{"formula": "Pb₃SnTe₄", "sg": "P4/mmm, #123", "xc": "GFN1-xTB (tight binding)", "volume [Å³/atom]": 28.9}
{"formula": "Ta3Nb3As3Sb2P", "sg": "C2", "case": "at 4 GPa", "xc": "r²SCAN", "volume [Å³/atom]": 18.0}
{"formula": "Ca2Al3SnGe4", "sg": "Cm", "xc": "PBEsol", "volume [Å³/atom]": 22.2}
{"formula": "MgZn3Te4", "sg": "P-43m", "xc": "PBEsol", "volume [Å³/atom]": 29.2}
{"formula": "CdAl₄P₄Te", "sg": "R3m, #160", "xc": "PBEsol", "volume [Å³/atom]": 22.6}
{"formula": "alpha-SrSiO3", "sg": "C2/c", "xc": "rigid-ion Morse (force field)", "volume [Å³/atom]": 15.4, "measured": "volume 14.92 Å³/atom (293 K, diffraction)"}
{"formula": "Mo₂PdSi₃", "sg": "Amm2, #38", "xc": "PBEsol", "volume [Å³/atom]": 13.9}
{"formula": "Ta₂TiW₃", "sg": "Cmmm, #65", "xc": "PBEsol", "volume [Å³/atom]": 16.2}
{"formula": "LuO3", "sg": "Cmcm", "case": "-2% biaxial strain in the (001) plane", "xc": "r2SCAN+rVV10", "volume [Å³/atom]": 10.8}
{"formula": "LiCu₂Si", "sg": "Fm3̄m, #225", "case": "at 15 GPa", "xc": "LDA", "volume [Å³/atom]": 10.0, "measured": "LiCu2Si (Fm-3m) at ambient pressure: volume 12.04 Å³/atom (diffraction)"}
{"formula": "CoNiW₂P₄", "sg": "P3̄m1, #164", "xc": "HISS+SOC", "volume [Å³/atom]": 12.9}
{"formula": "W₂IrNi", "sg": "Pmmm, #47", "xc": "r²SCAN", "volume [Å³/atom]": 14.1}
{"formula": "LiCN", "sg": "Pmmn", "xc": "HSE06", "volume [Å³/atom]": 12.0, "measured": "LiCN (Pnma): volume 17.69 Å³/atom (diffraction)"}
{"formula": "PbMg₃SeTe₃", "sg": "Pmm2, #25", "xc": "r2SCAN+rVV10", "volume [Å³/atom]": 34.6}
{"formula": "half-Heusler ZrIrSb", "case": "-1.2% biaxial strain in the (001) plane", "xc": "r²SCAN", "volume [Å³/atom]": 20.9}
{"formula": "GeO", "sg": "P213", "xc": "HSE06", "volume [Å³/atom]": 14.4}